Calculated properties

With PET-OMat-S (machine-learned potential), we obtain for tetragonal Fe3MnPd in I4mm an incompressibility of 118 GPa. With rev-vdW-DF2, we obtain for rhombohedral BaBi2O4 in R-3m a lowest Γ-point phonon frequency excluding acoustic modes (imaginary reported as negative) of 39.24 1/cm. Calculations on orthorhombic Al3P3S3Sc2 in Pmm2 with r2SCAN meta-GGA yield a formation enthalpy of -1.2 eV/atom. Calculations on tetragonal SnV2 in I4/mmm (ε_biax = +1.5% in the (001) plane) with BLYP yield a DOS within ~0.2 eV of E_F of 0.679 states/eV per atom and an average electron speed at the Fermi level of 3.058 10⁵ m/s. With DFT (PBEsol), we obtain for monoclinic CrHf3N6Zr2 in P2/m (-1% uniaxial deformation along [100]) a DOS within ~0.4 eV of E_F of 0.474 states/eV per atom, a highest spin moment of any atom of 0.000 μB, an E_strained − E_unstrained of 1.030 meV per atom and an applied uniaxial stress (σ > 0 for tension) of -2.106 GPa. With DFT-LDA, we obtain for tetragonal FeN in I4/mmm an average volume per atom of 8 Å^3/atom. As measured, FeN (F-43m) has a volume of 9.99 Å³/atom (diffraction). Calculations on tetragonal AgInMnTe2 in I-4m2 with r2SCAN meta-GGA yield a highest spin moment of any atom of 4.172 μB. Calculations on tetragonal CuHgLiS4Si in I-4 with DFT (PBEsol) yield a formation enthalpy of -0.7 eV/atom. Calculations on tetragonal AsFeNi5 in P4/mmm (under 2.5 GPa pressure) with HSE06 hybrid DFT yield a DOS within ~0.2 eV of E_F of 0.169 states/eV per atom, a spin polarisation of the electronic states near the Fermi level of -1.29 % and a highest spin moment of any atom of 3.563 μB. Calculations on Hf3Mn2Ag in P4/mmm (at 5 GPa) with r2SCAN meta-GGA yield a lattice constant a of 3.127 angstrom, a lattice constant c of 10.04 angstrom, a theoretical density of 12.73 g/cm^3, an avg. NN distance r_NN of 2.705 angstrom, a shortest Hf nearest-neighbour distance of 2.630 angstrom and a distance from Hf to its farthest first-shell neighbor of 3.127 angstrom. With WC, we obtain for trigonal CrH6LiRb2 in P-3m1 (remark: without LO-TO splitting) a highest Γ-point phonon frequency of 1505 1/cm. With SevenNet-l3i5+D3(BJ) (machine-learned potential), we obtain for trigonal GaIn2SSe2 in P3m1 (under 1 GPa pressure) an average volume per atom of 26 Å^3/atom. With B1WC, we obtain for monoclinic AsIn3PSb in Pm (-3.6% uniaxial deformation along [100]) (remark: doubtful) a calculated E_g (direct) of 0.329 eV and a median energy of optical transitions of 3.913 eV. With rVV10, we obtain for Zr3TaSe8 in R-3m a second-order elastic constant C33 of 42.67 GPa, a second-order elastic constant C44 of 4.25 GPa and a Poisson's ratio from the Hill-averaged bulk and shear moduli of 0.303. Calculations on Cr4AgZnS8 in F-43m with PBEsol+DMFT yield a largest lasting magnetic moment of any d shell in the paramagnetic regime of 3.073 μB and a maximum equal-time d-shell moment of 3.305 μB. With HSE06 hybrid DFT, we obtain for monoclinic SeSnTe5Zn5 in Cm a calculated E_g (direct) of 1.281 eV. Calculations on Co2Pt3Cu2 in R3m with DFT (PBEsol) (remark: doubtful) yield a DOS within ~0.2 eV of E_F of 0.979 states/eV per atom, a spin polarisation of the electronic states near the Fermi level of 0.71 % and a highest spin moment of any atom of 1.924 μB. With HSE06 hybrid DFT, we obtain for monoclinic CdMg4S6Zn in P2/m (under 8 GPa pressure) an effective mass of electrons of 0.31 m_0. Calculations on trigonal ordered Ti0.5Zr0.5S1.75Se0.25 in P3m1 (at the lattice parameters of Hf2Zr2S7Se) with rev-vdW-DF2 (remark: doubtful: the gap is so narrow that the bands may be crossed or inverted) yield a calculated E_g (direct) of 0.053 eV. With DFT (PBEsol), we obtain for tetragonal Co3NbSi2 in P4/mmm a R at 589 nm of 53.16 %, a n(589 nm) of 3.492, a 589 nm extinction coefficient of 3.105, a n(193 nm) of 2.229 and a 193 nm extinction coefficient of 2.285. Calculations on Ga2Si2O7 in C2/m (-3.6% uniaxial strain along [001]) with GLLB-SC (remark: doubtful: the differences between the cells may be largely numerical noise or rounding) yield a hole effective mass m_h* harmonically averaged over directions of 1.684 m_0. With N12, we obtain for monoclinic Ni4Pd3Pt in Cm (nonmagnetic calculation) a calculated band gap E_g of 0.0 eV. With evGW0@r²SCAN, we obtain for Ag7Zr6F31 in R-3 (+1% uniaxial strain along [11-20]) a calculated E_g (direct) of 6.333 eV. Calculations on tetragonal Cu2HfMgSe4 in I-4 with r2SCAN meta-GGA yield an average volume per atom of 24 Å^3/atom. Calculations on tetragonal ordered Ge0.5Si0.5O2 in I41md with HSE06 hybrid DFT yield a calculated E_g (direct) of 5.290 eV. With DFT (PBEsol), we obtain for rhombohedral NiPtSi2Zr2 in R3m a G_H of 75.36 GPa, an E_VRH of 195.8 GPa, a second-order elastic constant C11 of 260.8 GPa, a second-order elastic constant C12 of 115.4 GPa and a second-order elastic constant C13 of 108.5 GPa. Calculations on La2As4O8BrCl in I4/mmm (on the lattice of La2Sb4O8BrCl) with HSE06 hybrid DFT yield a calculated band gap E_g of 0.9 eV. Calculations on In3GaP2As2 in Cmm2 with OFR2 yield a calculated band gap E_g of 0.3 eV. Calculations on tetragonal F4KLa in P4/mmm with PET-MAD-S 1.6 (machine-learned potential) yield a formation enthalpy of -4.0 eV/atom. With AM05, we obtain for tetragonal NbPt3 in I4/mmm (ε_biax = +2.4% in the (001) plane) an average electron speed at the Fermi level of 4.367 10⁵ m/s. With WC, we obtain for tetragonal NbSnZn2 in P4/mmm a DOS within ~0.2 eV of E_F of 0.619 states/eV per atom and an average electron speed at the Fermi level of 4.779 10⁵ m/s. With PBEsol+SOC, we obtain for rhombohedral Al3Nb2Ni in R-3m a DOS within ~0.2 eV of E_F of 0.615 states/eV per atom.